DFT results

PtAuScMg (P4mm) / r2SCAN / volume: 18 Å³/atom
In3Te4 (R-3m), +1.5% uniaxial strain along [1-100] / r2SCAN+D3(BJ) / volume: 31 Å³/atom
CaVZnF6 (P312), +3.6% biaxial strain in the (0001) plane / r2SCAN / volume: 13 Å³/atom
Mg2Bi3As (C2) / PBEsol / volume: 30 Å³/atom
Ga2AlPAs2 (Cm) / GFN1-xTB (tight binding) / volume: 23 Å³/atom
TiSi2S6 (P-31m) / HISS / volume: 17 Å³/atom
GaCu2BS4 (I-4) / PET-OMAD-S (machine-learned potential) / volume: 16 Å³/atom
Ti2Sn (P63/mmc) / HSE06 / volume: 18 Å³/atom; vs measured: volume = 17.81 Å³/atom (diffraction)